DFT results

Q: What does PET-OMat-S+D3(BJ) (machine-learned potential) give for Re incorporated on the In sublattice (Re_In) (site 2 of 2) in ε-InSe (sublattice concentration 1/16)?
A: The substitution energy is 3.65 eV.

Q: What does PBEsol give for RbMnVBr6 (space group P312, No. 149)?
A: The energy of formation is -1.15 eV/atom.

Task: estimate the r2SCAN+rVV10 result for Be substituting for Ga (site 1 of 3) in InGa2As3 (space group Pmm2) (1 in 8).
Answer: computed widest gap near the Fermi level 0.761 eV and computed gap between filled and empty levels 0.000 eV

Q: What does PBEsol give for LaHfSbO6 (space group P312) (remark: without LO-TO splitting)?
A: The top optical phonon is 650 cm-1.

Q: What does r2SCAN give for the Nb2Al3 (100) surface (space group C2/m, No. 12) (10.4-Å-thick slab)?
A: The work function is 4.11 eV.

Q: What does optB86b-vdW give for Sc2SbBi (space group P63/mmc)?
A: The density of states within about 0.4 eV of the Fermi level is 0.294 states/eV per atom.

Task: estimate the HSE06 result for the Ru2CoNi2Al5 (110) surface (space group P4mm, No. 99) (4.2-Å-thick slab).
Answer: work function 4.77 eV

Task: estimate the HSE12s result for Cd incorporated on the Mg sublattice (Cd_Mg) in Mg2HfPd9 (space group P4/mmm, No. 123) (sublattice concentration 1/4).
Answer: density of states within about 0.4 eV of the Fermi level 0.487 states/eV per atom

Q: What does optB88-vdW give for Hf9Zr3N5F (space group P1, No. 1) (widely separated impurity pair) (remark: doubtful: it includes the strain energy of another functional's geometry)?
A: The interaction energy of the pair (negative for attraction) is 0.041 eV.

Q: What does r2SCAN give for a neutral Pb interstitial in SrPbTeO6 (space group P312) (27-atom cell)?
A: The computed widest gap near the Fermi level is 1.685 eV and the computed gap between filled and empty levels is 1.685 eV.

Task: estimate the HSE06 result for a neutral missing Te atom (v_Te) (next to 1 Ca and 5 La) in CaLa3Te4 (space group Cmmm, No. 65) (supercell size: 32 atoms).
Answer: density of states within about 0.4 eV of the Fermi level 0.474 states/eV per atom

Q: What does HSE06 give for Pt4Ag (space group C2/m)?
A: The density of states within about 0.4 eV of the Fermi level is 0.838 states/eV per atom.

Q: What does r2SCAN+rVV10 give for Ni incorporated on the Ag sublattice (Ni_Ag) (site 2 of 3) in Ag5Cu4 (space group C2/m, No. 12) (sublattice concentration 1/20) (remark: doubtful: it includes the strain energy of another functional's geometry)?
A: The substitution energy is 0.56 eV.

Task: estimate the r2SCAN result for a neutral missing Ge atom (v_Ge) in SrCa2In2Ge (space group Cmcm, No. 63) (supercell size: 36 atoms).
Answer: density of states within about 0.4 eV of the Fermi level 0.441 states/eV per atom

Q: What does r2SCAN give for a neutral Ti vacancy in Ti2RuAl3 (space group P63/mmc) (36-atom cell, from the pure elements)?
A: The defect formation energy is 2.83 eV.

Task: estimate the HSE06 result for the La3PSe2 (001) surface (space group Immm, No. 71) (19.2-Å-thick slab).
Answer: density of states within about 0.2 eV of the Fermi level 0.366 states/eV per atom

Task: estimate the r2SCAN+D3(BJ) result for a sheet of La2PbI2 (space group R-3m, No. 166) (1-layer).
Answer: cleavage energy 0.20 J/m2

Task: estimate the PBEsol result for TaN (space group I4_1md, No. 109).
Answer: volume 10.6 Å³/atom
Experiment gives TaN (P6/mmm) a volume of 11.28 Å³/atom (diffraction).

Q: What does WC give for Ba2HgO2Br2 (space group C2/m, No. 12) (remark: doubtful)?
A: The hole mass (harmonic mean over directions) is 2.819 m_e.

Q: What does PBEsol give for the (010) surface of MgZnS2 (space group Pmc21) (13.5 Å film)?
A: The computed smallest direct gap is 2.665 eV.

Task: estimate the optPBE-vdW result for Bi incorporated on the Ru sublattice (Bi_Ru) in marcasite-type RuN2 (sublattice concentration 1/8) (remark: doubtful: it includes the strain energy of another functional's geometry).
Answer: substitution energy 2.70 eV

Task: estimate the MACE-MPA-0 (machine-learned potential) result for a neutral missing Pd atom (v_Pd) in La4RhPd (space group P4/mcc, No. 124) (pure-element reservoirs, 24-atom supercell).
Answer: defect formation energy 1.82 eV

Q: What does HSE06 give for ScRuPtSn (space group I-4m2, No. 119)?
A: The computed band gap is 0.00 eV.

Task: estimate the r2SCAN result for a neutral missing Mg atom (v_Mg) in Rb2MgMnF6 (space group Fm-3m, No. 225) (supercell size: 40 atoms).
Answer: net spin moment of the cell 18 μB and largest spin moment on one atom 4.460 μB